DFT results

[rev-vdW-DF2] PtPdSe2S2 (P2_1): a-axis lattice constant = 5.628 Å, unit-cell parameter b = 7.796 Å, c = 5.741 Å
[PBEsol] MoPO5 (P4/n), Sn substituting for P, 1 in 4: a-axis lattice constant = 6.288 Å, c = 4.242 Å, ⟨d⟩ from the doped site to its 4 NNs = 1.931 Å, relative change in volume per atom = 3.365 %
[r²SCAN] Na2NiO2 (Immm): a-axis lattice constant = 2.827 Å, unit-cell parameter b = 4.541 Å, c = 9.451 Å
[PBE+D3(BJ)] ZrSeTe (P-6m2): a-axis lattice constant = 3.747 Å, c = 13.16 Å
[PBE] rocksalt tin(II) sulfide (Fm-3m): a-axis lattice constant = 5.843 Å, volumetric mass density = 5.021 g cm⁻³, mean nearest-neighbour (NN) spacing = 2.921 Å, mean interatomic distance between tin and its 6 nearest neighbouring atoms = 2.921 Å [measured: a = 5.8 Å (diffraction); SnS (orthorhombic, Pnma): density = 5.22 g/cm³ (298 K)]
[PBEsol] MgScPtSi (P6_3mc): a-axis lattice constant = 4.306 Å, c = 8.622 Å, volumetric mass density = 7.015 g cm⁻³, mean nearest-neighbour (NN) spacing = 2.653 Å, shortest interatomic distance = 2.486 Å
[PBEsol] HfTa2C3 (P-3m1): a-axis lattice constant = 3.176 Å, c = 7.776 Å, volumetric mass density = 14.09 g cm⁻³, mean nearest-neighbour (NN) spacing = 2.237 Å, shortest interatomic distance = 2.226 Å
[PBEsol] Zn6SeTe5 (C2): a-axis lattice constant = 13.41 Å, unit-cell parameter b = 5.990 Å, c = 8.492 Å, volumetric mass density = 5.693 g cm⁻³, mean nearest-neighbour (NN) spacing = 2.552 Å, angle between the a and c axes of the conventional cell = 108.4 °
[PBE] SiGe2N4 (P2_1/m), Ga on the Si site, 1 in 4: a-axis lattice constant = 8.019 Å, unit-cell parameter b = 3.067 Å, c = 8.049 Å, ⟨d⟩ from the doped site to its 4 NNs = 1.902 Å, relative change in volume per atom = 2.435 %
[PBEsol] TiGeSb (P4/nmm): a-axis lattice constant = 3.675 Å, c = 8.146 Å, volumetric mass density = 7.311 g cm⁻³, mean nearest-neighbour (NN) spacing = 2.718 Å, shortest interatomic distance = 2.599 Å [measured: a = 3.702, c = 8.214 Å (single crystal, 295 K, single-crystal X-ray diffraction)]
[PBE] tin(IV) sulfide (SnS2), Se on the S site in a sheet, 1 in 24: a-axis lattice constant = 3.701 Å, thickness between the outermost atoms = 3.156 Å, ⟨d⟩ from the doped site to its 3 NNs = 2.714 Å, relative change in area per atom = 0.366 %
[PBEsol] Nb2CSn MAX phase, Pb on the Sn site, 1 in 8: a-axis lattice constant = 3.236 Å, c = 13.78 Å, ⟨d⟩ from the doped site to its 12 NNs = 3.115 Å, relative change in volume per atom = 0.522 %
[PBE] sodium ferrite (NaFeO2) (C2/m), Cd on the Fe site, 1 in 8: a-axis lattice constant = 5.476 Å, unit-cell parameter b = 3.035 Å, c = 5.723 Å, ⟨d⟩ from the doped site to its 6 NNs = 2.298 Å, relative change in volume per atom = 2.726 %
[PBEsol] zeta′-Au5Sn, As on the Sn site, 1 in 4: a-axis lattice constant = 5.051 Å, c = 14.40 Å, ⟨d⟩ from the doped site to its 12 NNs = 2.903 Å, relative change in volume per atom = -0.995 %
[LDA] GeSi11 (P3m1), Co on the Si site (site 3 of 11), 1 in 33: a-axis lattice constant = 3.807 Å, c = 18.82 Å, ⟨d⟩ from the doped site to its 4 NNs = 2.190 Å, relative change in volume per atom = -1.197 %
[PBEsol] gallium(II) selenide (GaSe), Zn on the Ga site in a sheet, 1 in 18: a-axis lattice constant = 3.775 Å, thickness between the outermost atoms = 4.836 Å, ⟨d⟩ from the doped site to its 4 NNs = 2.435 Å, relative change in area per atom = 0.904 %
[PBE] dinickel boride (Ni2B) (I4/mcm), Cu on the Ni site, 1 in 16: a-axis lattice constant = 4.985 Å, c = 4.271 Å, ⟨d⟩ from the doped site to its 15 NNs = 2.489 Å, relative change in volume per atom = 0.552 %
[PBEsol] Hf2ZrC3 (P-3m1): a-axis lattice constant = 3.272 Å, c = 8.014 Å, volumetric mass density = 10.82 g cm⁻³, mean nearest-neighbour (NN) spacing = 2.309 Å, shortest interatomic distance = 2.305 Å
[PBE] CGeSi6 (P3m1), Al on the Ge site, 1 in 4: a-axis lattice constant = 3.682 Å, c = 12.45 Å, ⟨d⟩ from the doped site to its 4 NNs = 2.382 Å, relative change in volume per atom = 0.004 %
[PBE] titanium orthosilicate (TiSiO4) (Cmmm): a-axis lattice constant = 6.294 Å, unit-cell parameter b = 6.360 Å, c = 2.802 Å, volumetric mass density = 4.143 g cm⁻³, mean nearest-neighbour (NN) spacing = 1.840 Å, mean interatomic distance between titanium and its 6 nearest neighbouring atoms = 1.956 Å
[PBE] SnSiO4 (P2): a-axis lattice constant = 5.853 Å, unit-cell parameter b = 5.143 Å, c = 9.484 Å
[PBEsol] Ru4Co2Cu2Al7 (Cm), Mo on the Ru site (next to 7 Al, 2 Co, 2 Cu and 3 Ru), 25% Mo: a-axis lattice constant = 14.92 Å, unit-cell parameter b = 2.945 Å, c = 9.215 Å, ⟨d⟩ from the doped site to its 14 NNs = 2.789 Å, relative change in volume per atom = 1.509 %
[PBE] MgCd3Zn2S6 (P3m1), Li on the Cd site (site 2 of 3), 1 in 9: a-axis lattice constant = 4.011 Å, c = 20.01 Å, ⟨d⟩ from the doped site to its 4 NNs = 2.412 Å, relative change in volume per atom = -1.565 %
[PBEsol] CuNi7 (Fm-3m): a-axis lattice constant = 6.945 Å